DFT results

With PBEsol, we obtain for greenockite (CdS) an elastic Debye temperature of 217.1 K. When it is measured, the Debye temperature is 210 K (300 K).

With PBEsol, we obtain for NiSe (space group P63/mmc) (on the lattice of NiS) a resistivity times mean free path, ρλ (mean over directions) of 8.587 10⁻¹⁶ Ω m², a resistivity times mean free path, ρλ (in the basal plane) of 11.83 10⁻¹⁶ Ω m², a resistivity times mean free path, ρλ (along c) of 5.546 10⁻¹⁶ Ω m², a Poisson's ratio (Hill average) of 0.425, a longitudinal speed of sound in a polycrystal of 5.934 km/s and a transverse speed of sound in a polycrystal of 2.147 km/s.

With PET-OMAD-S (machine-learned potential), we obtain for cristobalite-like BPO4 a volume of 11 Å³/atom. In experiments on it, the volume is 10.38 Å³/atom (diffraction).

Calculations on hcp Cd with PBEsol yield an elastic Debye temperature of 184.7 K. Measurements on it find a Debye temperature of 160 K (representative value).

With PBEsol, we obtain for tetragonal lithium magnesium phosphide (LiMg2P2) (space group I4/mmm) a volume of 19 Å³/atom.

With PBEsol, we obtain for rhombohedral silver indium sulfide (AgInS2) (space group R-3m) (remark: without LO-TO splitting) a highest zone-center phonon frequency of 257 cm-1.

With revPBE, we obtain for rhombohedral calcium nitride (Ca2N) (space group R-3m) (-1.5% biaxial strain parallel to (0001)) a volume of 24 Å³/atom. As measured, unstrained Ca2N (R-3m) has a volume of 24.02 Å³/atom (298 K, diffraction).

Calculations on tetragonal Y2AsP (space group P4/mmm) with rev-vdW-DF2 (remark: doubtful: it includes the strain energy of another functional's geometry) yield an energy of mixing from YAs and YP in the Fm-3m structure of 10.60 meV/atom.

Calculations on A15 Nb3Ga (space group Pm-3n) with SCAN yield a density of states within about 0.2 eV of the Fermi level of 1.381 states/eV per atom.

Calculations on tetragonal Cd2ZnSeTe2 (space group I-4m2) with WC yield a hole mass (harmonic mean over directions) of 0.134 m_e.

Calculations on α-B (space group R-3m) (at 5 GPa) with PET-MAD-S 1.6 (machine-learned potential) yield a mean lattice thermal conductivity at 300 K of 109.6 W/(m K), a lattice thermal conductivity across the c axis at 300 K of 104.0 W/(m K), a lattice thermal conductivity along the c axis at 300 K of 120.6 W/(m K) and a mean lattice thermal conductivity at 300 K with a single isotope of each element of 125.9 W/(m K). In the lab, B (phase not stated) at ambient pressure shows a thermal conductivity of 27 W/(m K) (near room temperature). In the lab, B (β, R-3m) at ambient pressure shows a thermal conductivity of 0.27 W/(cm K) (single crystal, 290 K, averaged over crystal directions).

Calculations on perovskite KZnF3 (space group Pm-3m) (pressurized to 6 GPa) with PBE+D3(BJ) yield a volume of 13 Å³/atom. As measured, KZnF3 (Pm-3m) at ambient pressure has a volume of 13.29 Å³/atom (diffraction).

With PW91, we obtain for hexagonal CaPd5 intermetallic (space group P6/mmm) a formation energy of -0.4 eV/atom.

Calculations on GaBP2 (space group P-4m2) (+2% biaxial strain in the (001) plane) with PBEsol yield a bulk modulus of 105 GPa.

With PBEsol, we obtain for zinc-blende ZnS (space group F-43m) (uniaxially strained by -1% along [110]) a mean electron effective mass of 0.17 m_e. When unstrained ZnS (zincblende, F-43m) is measured, the electron mass is 0.3 m_e (298 K).

With WC, we obtain for CsCl-type TiFe a density of states within about 0.2 eV of the Fermi level of 0.289 states/eV per atom and a mean Fermi velocity of 4.774 10⁵ m/s.

Calculations on Cu (space group Fm-3m) with r2SCAN+rVV10 yield a volume of 11 Å³/atom. Measurements on it find a volume of 11.79 Å³/atom (293 K, diffraction).

With PBEsol, we obtain for B19 WIr (+0.75% biaxial strain parallel to (001)) a lattice constant a of 4.474 Å, a lattice constant b of 2.777 Å, a lattice constant c of 4.785 Å, a density of 21.01 g/cm³, a mean distance to the nearest neighbour of 2.729 Å and a shortest distance from W to its first shell of neighbours of 2.729 Å. When WIr (Pmma) is measured, a = 4.452, b = 2.76, c = 4.811 Å (diffraction, on the paper's own axes).

Calculations on rock-salt MgSe (space group Fm-3m) with PBEsol yield a shear modulus (Hill average) of 44.38 GPa, a Young's modulus (Hill average) of 108.5 GPa, an elastic constant C11 of 127.3 GPa, an elastic constant C12 of 33.97 GPa and an elastic constant C44 of 42.92 GPa.

With r²SCAN, we obtain for L12 TiPd3 (space group Pm-3m) (uniaxially strained by -0.8% along [001]) a volume of 15 Å³/atom. In experiments on unstrained TiPd3 (Pm-3m), the volume is 13.94 Å³/atom (diffraction).

Calculations on cubic LaPb3 intermetallic (space group Pm-3m) with PBEsol yield a lattice constant a of 4.879 Å, a density of 10.87 g/cm³, a mean distance to the nearest neighbour of 3.450 Å and a mean distance from Pb to its 12 nearest neighbours of 3.450 Å. Measurements on it find a = 4.89 Å (L1_2).

With EAM (force field), we obtain for orthorhombic NiCu2 intermetallic (space group Immm) a volume of 12 Å³/atom.

With r²SCAN, we obtain for cubic K3Sb a calculated band gap of 1.3 eV. Experiment gives it a band gap of 1.4 eV (cubic, p-type photocathode).

With PBEsol, we obtain for tetragonal TaRuNiAl intermetallic (space group P4mm) an elastic constant C13 of 201.0 GPa, an elastic constant C33 of 251.9 GPa, an elastic constant C44 of 91.23 GPa, a Drude plasma energy (mean over directions) of 4.681 eV, a Drude plasma energy (in the basal plane) of 4.746 eV and a Drude plasma energy (along c) of 4.547 eV.

With PBEsol, we obtain for rock-salt CaS (space group Fm-3m) (-0.8% biaxial strain in the (111) plane) an energy relative to the unstrained cell of 1.231 meV/atom and a mean in-plane stress, positive in tension of -0.958 GPa.

With PBEsol, we obtain for delafossite InCuO2 (space group R-3m) a shear modulus (Hill average) of 37.23 GPa, a Young's modulus (Hill average) of 102.4 GPa, an elastic constant C11 of 180.0 GPa, an elastic constant C12 of 78.66 GPa and an elastic constant C13 of 111.0 GPa.

With PBEsol, we obtain for zinc-blende CdTe a mean lattice thermal conductivity at 300 K of 6.475 W/(m K) and a mean lattice thermal conductivity at 300 K with a single isotope of each element of 6.636 W/(m K). In experiments on CdTe (F-43m), the thermal conductivity is 0.06 W/(cm K) (298 K, approximate value).

With HSE06@PBE, we obtain for wurtzite GaN (space group P63mc) (at 6 GPa) a calculated band gap of 3.4 eV. When GaN (P63mc) at ambient pressure is measured, the band gap is 3.39 eV (300 K).

With PBEsol, we obtain for hexagonal diamond Si (space group P63/mmc) (pressurized to 8 GPa) (remark: doubtful) a mean lattice thermal conductivity at 300 K of 74.86 W/(m K), a lattice thermal conductivity across the c axis at 300 K of 79.17 W/(m K), a lattice thermal conductivity along the c axis at 300 K of 66.23 W/(m K) and a mean lattice thermal conductivity at 300 K with a single isotope of each element of 78.68 W/(m K). Measurements on Si (Fd-3m) at ambient pressure find a thermal conductivity of 150 W/(m K) (bulk) and a thermal conductivity of 149 W/(m K) (from heat flux at 100 K/cm gradient).

With LDA, we obtain for NbFeAs (space group F-43m) a lowest optical phonon at the zone centre (negative if imaginary) of 238.1 cm⁻¹.

Calculations on trigonal calcium magnesium nitride (CaMg2N2) (space group P-3m1) (-2.4% biaxial strain parallel to (0001)) with PET-OMat-S+D3(BJ) (machine-learned potential) yield an energy relative to the unstrained cell of 12.75 meV/atom and a mean in-plane stress, positive in tension of -6.850 GPa.

Calculations on orthorhombic BN (space group Fmm2) (-1.5% biaxial strain parallel to (010)) with LDA yield a volume of 8 Å³/atom. As measured, unstrained BN (F-43m) has a volume of 5.91 Å³/atom (diffraction).